Computed values

Formula	Symmetry	System	Method	Remark	Result	experimental value
Rb₂KAuO	No. 123	-	DFT (PBEsol)	-	enthalpy of formation -0.65 eV/atom	-
ScGaS₃	-	freestanding sheet	hybrid DFT (HSE06)	-	theoretical Eg 2.07 eV	-
Zr₂CN	No. 164	SL with (m, n) = (1, 1)	DFT (PBEsol)	-	calculated density 7.036 g cm⁻³; ⟨dNN⟩ 2.305 angstrom; lattice constant a 3.211 angstrom; unit-cell parameter c 5.510 angstrom; avg. distance from N to its 6 NNs 2.319 angstrom; avg. distance from C to its 6 NNs 2.301 angstrom	-
Mg2RbAgF6	P4/mmm	1 + 1 superlattice	DFT (PBE)	-	cell volume per atom 13.3 Å^3/atom	-
Zr2Ta2C2PN	P4/mmm	1 + 1 superlattice	MACE-MPA-0 (machine-learned potential)	-	arithmetic mean of the Voigt and Reuss shear moduli 127.0 GPa; Hill-averaged Young's modulus 323.5 GPa; elastic constant C11 374.1 GPa; elastic constant C12 214.4 GPa; elastic constant C13 101.0 GPa; elastic constant C33 563.8 GPa	-
ZrSSe	-	freestanding sheet, 180°-twisted bilayer, S-on-Zr stacking	PBE+D3(BJ)	-	bilayer binding energy 0.378 J m⁻²	-
LiTi₂O₃	No. 164	-	revPBE	doubtful: it includes the strain energy of another functional's geometry	enthalpy of formation -2.37 eV/atom	-
molybdenum diselenide (MoSe₂)	-	freestanding sheet, bilayer, 0° twist, Se at the hollow site	DFT-LDA	doubtful	E_vac − E_CBM 4.14 eV	-
gallium telluride (GaTe)	-	freestanding sheet	DFT-LDA	doubtful: it includes the strain energy of another functional's geometry	enthalpy of formation -0.26 eV/atom	-
Zr₂Mo	No. 69	-	DFT (PBE)	-	theoretical Eg 0.00 eV	-
cubic gallium phosphide	-	-	revPBE	-	effective mass of electrons 0.32 m_e	electron mass = 0.25 m_e (n-type, cyclotron mass, B along [100], pulsed-field cyclotron resonance)
Hf₂S₂TeSe	No. 156	SL with (m, n) = (2, 2)	rev-vdW-DF2	-	cell volume per atom 24.8 Å^3/atom	-
ordered ZnS₀.₅Te₀.₅	No. 156	-	PET-OMat-S (machine-learned potential)	-	enthalpy of formation -0.57 eV/atom	-
germanium carbide (GeC)	-	freestanding sheet	rev-vdW-DF2	-	lattice constant a 3.231 angstrom; ⟨dNN⟩ 1.865 angstrom; thickness d from the bottommost to the topmost atom 0.000 angstrom	-
KLiTaNbO₆	No. 146	SL with (m, n) = (2, 2)	DFT (PBE)	doubtful: the result may have an error that comes from the set-up or the analysis	effective mass of electrons 0.94 m_e	-
cubic SrTaO₃	-	-	DFT (PBEsol)	-	enthalpy of formation -2.98 eV/atom	-
TiCrCo₂Sb₂	No. 160	-	DFT (PBE)	doubtful	cell volume per atom 17.1 Å^3/atom	-
TaNbSi₂C₄	No. 156	SL with (m, n) = (1, 1)	PET-OMAD-S (machine-learned potential)	-	cell volume per atom 12.2 Å^3/atom	-
orthorhombic SiS2	Ibam	-	MACE-MPA-0+D3(BJ) (machine-learned potential)	-	cell volume per atom 24.2 Å^3/atom	volume = 24.65 Å³/atom (diffraction)
tantalum (Ta)	No. 229	-	DFT (r2SCAN)	-	density of states within about 0.4 eV of the Fermi energy 1.246 states/eV per atom	-
Ti₂TaAlC₂	No. 194	-	DFT (PBE)	-	theoretical Eg 0.00 eV	-
In2Al2PNSb2	P3m1	1 + 1 superlattice	DFT (PBE)	-	cell volume per atom 25.4 Å^3/atom	-
Zn4Se2TeS	Pm	2 + 2 superlattice	DFT (PBEsol)	-	enthalpy of formation -0.60 eV/atom	-
TaTiRu₂Rh₂Co₂	No. 47	SL with (m, n) = (1, 1)	DFT-LDA	doubtful: it includes the strain energy of another functional's geometry	enthalpy of formation -0.36 eV/atom	-